Simulation summary

compound  space group  functional  remark  result  measured
Ag2ZrF8  C2/m  DFT (r2SCAN)  -  largest atomic moment 0.54 μB; magnetisation 0.00 T; lead of parallel spins over the best other order -11.5 meV per magnetic atom  -
Cl$_6$KNi$_2$Tl  Fm$\bar{3}$m, no. 225  r²SCAN+rVV10  -  largest atomic moment 1.51 μB; magnetisation 0.00 T; lead of parallel spins over the best other order -237 meV per magnetic atom  -
NaCoF4  P21/c  DFT (r2SCAN)  -  largest atomic moment 3.01 μB; magnetisation 0.00 T; lead of parallel spins over the best other order -82 meV per magnetic atom  -
CoKO$_2$  P4/nmm, no. 129  DFT-PBE  -  largest atomic moment 2.39 μB; magnetisation 0.00 T; lead of parallel spins over the best other order -254 meV per magnetic atom  -
Cs3Mn2O5  I213  r²SCAN+U  -  largest atomic moment 2.86 μB; magnetisation 0.36 T; size of the spin polarisation at Fermi level 100 %; lead of parallel spins over the best other order 8 meV per magnetic atom  -
Co$_4$MgSc  F$\bar{4}$3m, no. 216  DFT (r2SCAN)  -  largest atomic moment 1.75 μB; magnetisation 0.81 T; size of the spin polarisation at Fermi level 62 %; lead of parallel spins over the best other order 96.7 meV per magnetic atom  -
NaNiO$_4$Ru  P2/c, no. 13  r²SCAN+U  -  largest atomic moment 1.60 μB; magnetisation 0.00 T; lead of parallel spins over the best other order -87 meV per magnetic atom  -
Gd$_2$MgPd$_2$  P4/mbm, no. 127  DFT-PBE  -  largest atomic moment 6.98 μB; magnetisation 0.00 T; size of the spin polarisation at Fermi level 0.0 %; lead of parallel spins over the best other order -18 meV per magnetic atom  -
LaNa$_2$O$_4$Ti  P2/c, no. 13  DFT (r2SCAN)  -  largest atomic moment 0.63 μB; magnetisation 0.00 T  -
CuK$_2$O$_2$  Ibam, no. 72  DFT (r2SCAN)  -  largest atomic moment 0.59 μB; magnetisation 0.00 T; lead of parallel spins over the best other order -13 meV per magnetic atom  -
NaCa2Fe2O5  C2  r²SCAN+U  -  largest atomic moment 4.03 μB; magnetisation 0.00 T; lead of parallel spins over the best other order -3.2 meV per magnetic atom  -
CrFSe  Cm, no. 8  DFT-PBE  -  largest atomic moment 2.84 μB; magnetisation 0.66 T; lead of parallel spins over the best other order 47.9 meV per magnetic atom  -
AcFe$_2$Si$_2$  I4/mmm, no. 139  DFT (r2SCAN)  -  largest atomic moment 2.37 μB; magnetisation 0.00 T; size of the spin polarisation at Fermi level 0.0 %  -
AgF$_2$FeO  F222, no. 22  r²SCAN+U  -  largest atomic moment 3.84 μB; magnetisation 0.00 T; lead of parallel spins over the best other order -113.5 meV per magnetic atom  -
RbFeF3  P4/mmm  r²SCAN+rVV10  -  largest atomic moment 3.40 μB; magnetisation 0.00 T; lead of parallel spins over the best other order -72 meV per magnetic atom  RbFeF3 (Pm-3m): ordered moment 4.6 μB (for Fe); RbFeF3 (phase not stated): saturation moment per atom 0.103 μB (1.46 K, weak spontaneous moment)
GeLa$_2$MnO$_6$  Fm$\bar{3}$m, no. 225  r²SCAN+U  -  largest atomic moment 4.07 μB; magnetisation 0.00 T; lead of parallel spins over the best other order -24 meV per magnetic atom  -
F$_8$Mn$_3$  C2, no. 5  r²SCAN+U  -  largest atomic moment 4.17 μB; magnetisation 0.95 T; lead of parallel spins over the best other order 10.7 meV per magnetic atom  -
Co$_2$Mn$_4$NiPd  P4/mmm, no. 123  DFT (r2SCAN)  -  largest atomic moment 3.55 μB; magnetisation 2.09 T; size of the spin polarisation at Fermi level 43 %; lead of parallel spins over the best other order 40 meV per magnetic atom  -
RbTe$_2$Ti  R3m, no. 160  DFT (r2SCAN)  the magnetic order is undecided  largest atomic moment 0.93 μB; magnetisation 0.00 T  -
Ba2FeRhO6  R-3m  r²SCAN+U  -  largest atomic moment 3.91 μB; magnetisation 0.17 T; size of the spin polarisation at Fermi level 100 %; lead of parallel spins over the best other order -78 meV per magnetic atom  -
Li$_3$O$_6$Ti$_2$V  C2/m, no. 12  DFT (r2SCAN)  -  largest atomic moment 1.80 μB; magnetisation 0.00 T; size of the spin polarisation at Fermi level 0.0 %; lead of parallel spins over the best other order -99 meV per magnetic atom  -
AuNiTe$_4$  P2/m, no. 10  DFT (r2SCAN)  the magnetic order is undecided  largest atomic moment 0.44 μB; magnetisation 0.04 T; size of the spin polarisation at Fermi level 4 %; lead of parallel spins over the best other order -1 meV per magnetic atom  -
Ag$_2$MnO$_4$Zn  P2/m, no. 10  DFT (r2SCAN)  -  largest atomic moment 2.55 μB; magnetisation 0.00 T; lead of parallel spins over the best other order -4 meV per magnetic atom  -
Y2CoTiO6  P21/c  r²SCAN+U  -  largest atomic moment 2.52 μB; magnetisation 0.00 T; lead of parallel spins over the best other order -73 meV per magnetic atom  -
BiCuF$_6$  P4$_2$/m, no. 84  DFT (r2SCAN)  -  largest atomic moment 1.17 μB; magnetisation 0.00 T; lead of parallel spins over the best other order -54 meV per magnetic atom  -
RbNiBr$_3$ (rubidium nickel tribromide)  P6$_3$/mmc, no. 194  r²SCAN+rVV10  -  largest atomic moment 1.48 μB; magnetisation 0.00 T; lead of parallel spins over the best other order -129 meV per magnetic atom  -
Li3Ni2MoO6  C2/m  r²SCAN+U  -  largest atomic moment 1.66 μB; magnetisation 0.00 T; lead of parallel spins over the best other order -2 meV per magnetic atom  -
LiCrS2  P-3m1  DFT (r2SCAN)  -  largest atomic moment 2.69 μB; magnetisation 0.00 T  ordered moment 2.26 μB (for Cr, powder neutron diffraction)
CaMoO$_6$V  Cm, no. 8  DFT (r2SCAN)  -  largest atomic moment 0.47 μB; magnetisation 0.10 T  -
Mn2Co4InSb  P4/mmm  DFT-PBE  -  largest atomic moment 3.22 μB; magnetisation 1.09 T; size of the spin polarisation at Fermi level 75 %; lead of parallel spins over the best other order 121 meV per magnetic atom  -
BaCaSb  P$\bar{6}$2m, no. 189  r²SCAN+rVV10  -  largest atomic moment 0.20 μB; magnetisation 0.11 T; size of the spin polarisation at Fermi level 99 %; lead of parallel spins over the best other order 15 meV per magnetic atom  -
Mn$_3$O$_4$ (manganomanganic oxide)  Pbam, no. 55  DFT (r2SCAN)  -  largest atomic moment 4.02 μB; magnetisation 0.00 T; lead of parallel spins over the best other order -61 meV per magnetic atom  Mn3O4 (I41/amd): ordered moment 4.2 μB (give or take 0.1, for Mn²⁺ on the tetrahedral site, the largest, at 10 K, by neutron diffraction, on a powder of the natural mineral); Mn3O4 (body-centred tetragonal, I41/amd): saturation magnetisation 0.274 T (0 K)